{"compound": "BaTlGeH", "space_group": "P3m1", "method": "PBEsol", "magnetic moment per atom [Bohr magnetons per atom]": 0.00}
{"compound": "TiMoS", "space_group": "P4/nmm", "method": "r2SCAN+D4", "volume [A^3/atom]": 16.0}
{"compound": "TlGeI2Cl", "space_group": "Pc", "method": "HSE06 with spin-orbit coupling", "bandgap calculated using HSE06 with SOC [eV]": 1.41, "spin splitting at the top of the valence band with the HSE06 hybrid functional [meV]": 2, "Rashba parameter at the valence band maximum (HSE06) [eV Å]": 0.21, "HSE06 VB-edge uniaxial spin fraction [%]": 61, "overall single-axis fraction of the VBM spin texture (HSE06) [%]": 61, "HSE06 spin splitting at the conduction band minimum [meV]": 88}
{"compound": "FeNiP4", "space_group": "P2_1", "method": "PBE", "computed VBM–CBM gap [eV]": 0.37}
{"compound": "tetragonal potassium azide", "expt.": "density = 2.045 g/cm³", "method": "r2SCAN", "volumetric mass density [g/cc]": 2.06, "E_compound − E_competing phases [meV atom⁻¹]": -36, "cohesive energy per atom [eV/atom]": 4.00}
{"compound": "LiBaSb", "space_group": "P6_3/mmc", "method": "r2SCAN+rVV10", "relative weight of four-phonon processes in the scattering of heat-conducting phonons at 300 K (r2SCAN Boltzmann transport) [%]": 24, "κL along the highest-κ direction at 300 K (r2SCAN, BTE) [W/m-K]": 3.88}
{"compound": "Li6LaPd8Ga2", "space_group": "I4/mmm", "method": "a learned potential, at 300 K with vibrations, on a structure that the potential relaxed and DFT didn't", "vibrationally corrected equilibrium volume at 300 K (machine learning interatomic potential) [A^3/atom]": 14.95}
{"compound": "bismuth selenoiodide", "space_group": "Pmmn", "method": "r2SCAN+rVV10", "magnetic moment per atom [Bohr magnetons per atom]": 0.00}
{"compound": "Ca2CSb", "space_group": "I4/mmm", "method": "HSE06", "computed lowest direct bandgap [eV]": 1.72}
{"compound": "K3Ba5Cu10Te16", "space_group": "P4mm", "method": "r2SCAN", "magnetic moment per atom [Bohr magnetons per atom]": 0.00}
{"compound": "perovskite barium zirconium sulfide", "space_group": "Pnma", "method": "r2SCAN+rVV10", "highest hole effective mass in any crystal direction [m_e]": 1.81, "separation ΔE between the top valence band and the next lower band at the hole band edge [eV]": 0.03, "smallest vertical gap to the next band up among states near the conduction band edge [eV]": 0.02, "smallest separation ΔE_min to the next band for near-edge hole states [eV]": 0.00, "absolute CBM offset between spin channels [eV]": 0.00, "depth of the highest opposite-spin valence state below the valence band maximum [eV]": 0.00}
{"compound": "Cs2Bi2Al2O7", "space_group": "P-3m1", "method": "HSE06", "heat of formation [eV/atom]": -2.06}
{"compound": "Sr3LuAlO6", "space_group": "R-3c", "method": "r2SCAN", "heat of formation [eV/atom]": -3.28}
{"compound": "Hg3TeS2", "space_group": "Imm2", "system": "temperature: 300, doping: 20", "method": "r2SCAN", "two-signed thermoelectric power at T = 300 K [uV/K]": 0}
{"compound": "K2PtBr4", "space_group": "P4/mmm", "method": "r2SCAN+rVV10 with independent particles and HSE06's gap, where absorption reaches 1 per μm", "remark": "by direct transitions alone, 1.70 eV above the indirect gap", "photon energy at α = 1 × 10⁴ cm⁻¹ [eV]": 4.45}
{"compound": "NaEr2Hg6", "space_group": "P6/mmm", "method": "r2SCAN", "volume [A^3/atom]": 23.2}
{"compound": "Al15AsO24", "space_group": "R3", "method": "r2SCAN", "heat of formation [eV/atom]": -3.11}
{"compound": "delta-MoN", "space_group": "P63mc", "expt.": "MoN (hexagonal): density = 9.2 g/cm³ (298 K)", "method": "r2SCAN", "volumetric mass density [g/cc]": 9.05, "E_compound − E_competing phases [meV atom⁻¹]": 37, "total DOS at the Fermi energy [per eV per atom]": 0.35}
{"compound": "Ca2C6Te", "space_group": "P-3m1", "system": "wavelength: 633, thickness: 10", "method": "PBE", "CIELAB yellow-blue coordinate b*": 20, "metric chroma (C*)": 30, "flat-surface solar absorptance [%]": 54, "T_vis (10 nm film) [%]": 80, "energy width of the hyperbolic regime [eV]": 0.54}
{"compound": "AgO2", "space_group": "P4_2/mnm", "method": "r2SCAN", "heat of formation [eV/atom]": 0.27}
{"compound": "lutetium monosilicide", "space_group": "Cmcm", "method": "PBEsol", "electrical resistivity of a square nanowire 8 nm wide at 300 K [μΩ-cm]": 14.1}
{"compound": "GaPN2", "space_group": "Cc", "method": "AMSET (r2SCAN's bands fitted to HSE06's, with spin-orbit coupling)", "hole mobility at p = 10¹⁹ cm⁻³ and 300 K (AMSET) [cm²/(V s)]": 73, "Fröhlich scattering rate for holes in the pristine material at 300 K [per ps]": 20.6, "relative contribution of polar optical phonons to hole scattering in the pure crystal at 300 K [%]": 90}
{"compound": "rock salt lanthanum phosphide", "method": "HSE06", "magnetic moment per atom [Bohr magnetons per atom]": 0.00}
{"compound": "La2SiO4Te", "space_group": "Pbcm", "method": "DD-r2SCANH with spin-orbit coupling", "excess of the smallest direct bandgap over the fundamental bandgap at the DD-r2SCANH level [eV]": 0.03}
{"compound": "WB2Se3S", "space_group": "Cm", "method": "HSE06", "computed lowest direct bandgap [eV]": 1.98}
{"compound": "Ca2GaSiI", "space_group": "R3m", "method": "r2SCAN+rVV10", "volume [A^3/atom]": 25.9}
{"compound": "Na3Zn2SbO6", "space_group": "C2/m", "method": "r2SCAN", "volume [A^3/atom]": 11.1}
{"compound": "Pb2DySbO6", "space_group": "R3", "method": "a switching path (energies and Berry phases in r2SCAN)", "intrinsic coercive electric field Ec [MV/cm]": 5.8}
{"compound": "SrMgZn4P4", "space_group": "P-3m1", "method": "r2SCAN", "volume [A^3/atom]": 18.9}
{"compound": "Rb2LiAsO4", "space_group": "Cmc2_1", "expt.": "volume = 16.88 Å³/atom (diffraction)", "method": "r2SCAN", "volume [A^3/atom]": 16.7}
{"compound": "RbFeSe2", "space_group": "C2/c", "system": "transition: Néel", "method": "r2SCAN+rVV10 fit to orders", "θCW (fit to energies of magnetic configurations) [K]": -1909, "width of the magnon spectrum from mapping the energies of magnetic orders onto a spin model [meV]": 531, "spin-wave velocity vsw from exchange constants fitted to different magnetic orders [km s⁻¹]": 194.2}
{"compound": "Cd9Te8Cl2", "space_group": "C2", "method": "r2SCAN+rVV10", "highest hole effective mass in any crystal direction [m_e]": 10.37, "separation ΔE between the top valence band and the next lower band at the hole band edge [eV]": 0.30, "smallest vertical gap to the next band up among states near the conduction band edge [eV]": 1.37, "smallest separation ΔE_min to the next band for near-edge hole states [eV]": 0.06, "absolute CBM offset between spin channels [eV]": 0.00, "depth of the highest opposite-spin valence state below the valence band maximum [eV]": 0.00}